| Crystal | Space group | Case | Method | Average volume per atom [Å³/atom] | experiment |
|---|---|---|---|---|---|
| LaSb₂As₃ | P-6m2 | (10-10) plane strained biaxially by +1.5% | LDA | 25.6 | - |
| NiAs-type molybdenum mononitride | P6₃/mmc | +0.75% axial strain in the [0001] direction | LDA | 9.7 | unstrained MoN (P63mc): volume 10.01 Å³/atom (diffraction) |